Experiment gives unstrained OSiSr3 (Pnma) a volume of 25.54 Å³/atom (diffraction). Calculations on OSiSr$_{3}$ (Imma) ((100) biaxial strain, ε = +1%) with hybrid DFT (HSE06) yield a mean atomic volume of 26.0 Å^3/atom. Calculations on CoCrNi$_{6}$ (I4/mmm) with PET-OMat-S (machine-learned potential) yield a mean atomic volume of 10.9 Å^3/atom. Calculations on BaLiSi (P6$_{3}$/mmc) (fixed BaZnSi cell) with HSE12 yield a density of states within about 0.2 eV of the Fermi energy of 0.473 states/eV per atom. Calculations on Hg2SiSe4 (I-42m) (on the lattice of Hg2SiS4) with MACE-MPA-0 (machine-learned potential) yield an elastic stiffness coefficient c$_{44}$ of 17.25 GPa, a Voigt-Reuss-Hill Poisson ratio ν$_{VRH}$ of 0.426, an aggregate compressional wave velocity V$_{P}$ of 3.029 km s⁻¹, a transverse elastic wave velocity in the polycrystal of 1.090 km s⁻¹ and a Debye temperature derived from elastic moduli of 125.4 K. With DFT (r2SCAN), we obtain for HfMgO$_{5}$Ti (Cmc2$_{1}$) ((001) in-plane biaxial strain of +2.4%, no out-of-plane cell relaxation) a nearest-neighbor distance averaged over all atoms of 1.970 angstrom, a smallest first-neighbour distance of hafnium of 2.007 angstrom and a maximum first-shell Hf–neighbour separation r$_{max}$ of 2.217 angstrom. With HSEsol, we obtain for B$_{2}$CoNi (Pmc2$_{1}$) a density of states within about 0.2 eV of the Fermi energy of 0.400 states/eV per atom. Calculations on Ir3Se2Te4 (C2/m) (+0.75% uniaxial strain along [100]) with DFT-PBEsol yield a density of states within about 0.2 eV of the Fermi energy of 0.173 states/eV per atom, a ΔE vs. the undeformed cell of 0.660 meV per atom and a uniaxial stress (+ tensile, − compressive) of 1.299 GPa. Calculations on CrW$_{3}$Zr$_{2}$ (R-3m) with hybrid DFT (HSE06) yield a calculated bandgap of 0.00 eV.